Formula	Space group	Case	experiment	Theory	Remark	Result
W2Ni3Si	P63/mmc	-0.5% uniaxial strain along [0001]	-	PBE	-	lattice constant a 4.757 Å; lattice constant c 7.508 Å; density 12.91 g/cm³; mean distance to the nearest neighbour 2.465 Å; shortest distance from Si to its first shell of neighbours 2.339 Å; longest distance from Si to its first shell of neighbours 2.339 Å
GaGe	I-4m2	-	-	PBEsol	-	density 6.513 g/cm³; mean distance to the nearest neighbour 2.632 Å; lattice constant a 5.071 Å; lattice constant c 2.823 Å; mean distance from the Ga site to its 6 nearest neighbours 2.696 Å
rhombohedral GaAlN2	R3m, #160	[11-20], [1-100] shear strain component = +2.25%	-	PBEsol	without LO-TO splitting	highest zone-center phonon 707 cm⁻¹
rhombohedral AgNbWO6	R3, #146	-	-	PBE	-	density 6.611 g/cm³; mean distance to the nearest neighbour 1.929 Å; lattice constant a 5.521 Å; lattice constant c 13.72 Å; mean distance from the Ag site to its 6 nearest neighbours 2.577 Å
orthorhombic AgCu2Sn	Amm2, #38	-	-	optB88-vdW	-	density of states within about 0.2 eV of the Fermi level 0.275 states/eV per atom
rhombohedral HgZnSeTe	R3m, #160	uniaxial strain ∥ [0001]: -2%	-	PBE	-	volume 29.8 Å³ per atom
BiSb5Se9	-	ultrathin sheet, +1.6% in-plane uniaxial strain perpendicular to the shortest lattice vector	-	HSE06@PBE	doubtful: the k-points may have missed a band edge, or a crossing of bands	calculated band gap 0.97 eV
graphite (C)	P63/mmc, #194	+3% isotropic strain within the (0001) plane	unstrained C (graphite, P63/mmc): highest zone-centre phonon = 1587 cm⁻¹ (single crystal, E1u mode, infrared-active)	r2SCAN+rVV10	without LO-TO splitting	highest zone-center phonon 1404 cm⁻¹
rhombohedral Sc2LaAlO6	R3, #146	using the Sc2InAlO6 cell parameters	-	MS2	-	calculated smallest direct gap 4.860 eV
hexagonal GaCN2	P63/mmc, #194	-	-	r²SCAN	-	density of states within about 0.2 eV of the Fermi level 0.149 states/eV per atom
rhombohedral WS2	-	-1.5% isotropic strain within the (0001) plane	-	GFN1-xTB (tight binding)	-	energy relative to the unstrained cell 5.899 meV/atom; mean in-plane stress, positive in tension -3.827 GPa
cubic SnZrO3	Pm-3m, #221	external pressure of 5 GPa	-	PBEsol	-	volume 13.6 Å³ per atom
trigonal Ba3O2Se	P-3m1, #164	-	-	r²SCAN	-	density 5.661 g/cm³; mean distance to the nearest neighbour 2.894 Å; lattice constant a 4.148 Å; lattice constant c 10.29 Å; mean distance from the Ba site to its 6 nearest neighbours 2.955 Å
TaW2MoS8	Pmm2	-	-	rev-vdW-DF2	-	volume 18.2 Å³ per atom
trigonal Mg4Sn3SiP8	P3m1, #156	-	-	PBE	-	volume 24.7 Å³ per atom
A15 V3Si	-	-	formation enthalpy = -163 kJ/mol, or -0.423 eV per atom (give or take 0.018, at 298.15 K, by fluorine combustion calorimetry)	PBE	-	formation energy -0.46 eV per atom
alpha-Hg2MoO4	C2/c	-	-	HSE06@PBE	-	calculated band gap 2.56 eV
trigonal Al4Se3S	P3m1, #156	+1.5% isotropic strain within the (0001) plane	-	PBE+D3(BJ)	-	lattice constant a 3.739 Å; lattice constant c 15.98 Å; density 3.233 g/cm³; mean distance to the nearest neighbour 2.433 Å; shortest distance from S to its first shell of neighbours 2.369 Å; longest distance from S to its first shell of neighbours 2.369 Å
trigonal Li3AgMn2F12	P-3, #147	-	-	PBE+U	-	volume 12.1 Å³ per atom
trigonal Fe3Co10Pd	P3m1, #156	-	-	PBEsol	-	density 9.387 g/cm³; mean distance to the nearest neighbour 2.446 Å; lattice constant a 2.492 Å; lattice constant c 28.39 Å; mean distance from the Pd site to its 12 nearest neighbours 2.566 Å
orthorhombic YAlO3	Imma, #74	-	-	HSE06@PBE	-	calculated smallest direct gap 6.237 eV
chalcopyrite CuInSe2	I-42d	-1% uniaxial strain along [001]	-	PET-OMAD-S (machine-learned potential)	-	energy relative to the unstrained cell 0.256 meV/atom; uniaxial stress, positive in tension -0.323 GPa
trigonal Hf2MoN3	P-3m1, #164	+2.4% isotropic strain within the (0001) plane	-	PBE	-	volume 11.4 Å³ per atom
rhombohedral CsKClI	R3m, #160	-	-	PBE	-	lowest optical phonon at the zone centre (negative if imaginary) 48.42 cm⁻¹; mean electronic relative permittivity 2.598; long-wavelength refractive index (mean over directions) 1.612; birefringence (extraordinary less ordinary index) 0.000
monoclinic Sb2Te3	C2/c, #15	-	Sb2Te3 (R-3m): density = 6.57 g/cm³	PBEsol	-	lattice constant a 10.98 Å; lattice constant b 7.809 Å; lattice constant c 7.596 Å; density 6.699 g/cm³; mean distance to the nearest neighbour 2.894 Å; β of the conventional cell 107.6 °
CdMn3Te4	P-3m1	-	-	MACE-MPA-0 (machine-learned potential)	-	elastic constant C44 14.48 GPa
t-ZrO2	-	-	volume = 11.16 Å³/atom (diffraction)	PBE	-	volume 11.5 Å³ per atom
Ga6SSe2Te6	-	ultrathin sheet	-	PBE	-	density of states within about 0.2 eV of the Fermi level 0.321 states/eV per atom
hexagonal diamond Si	P63/mmc	-	-	PET-OMAD-S (machine-learned potential)	-	lowest optical phonon at the zone centre (negative if imaginary) 82.74 cm⁻¹
WMoS4	-	ultrathin sheet, uniaxial strain of +1.6% parallel to the shortest primitive vector	-	revPBE	-	ionization energy 5.70 eV
monoclinic PdIr3Ge4	Pm, #6	using the PdNi3Ge4 cell parameters	-	LDA	-	density of states within about 0.2 eV of the Fermi level 0.332 states/eV per atom
tetragonal B2PN	P-4m2, #115	-1.6% isotropic strain within the (001) plane	-	GFN1-xTB (tight binding)	-	hole mass (harmonic mean over directions) 0.389 m_e; energy relative to the unstrained cell 7.076 meV/atom; mean in-plane stress, positive in tension -8.206 GPa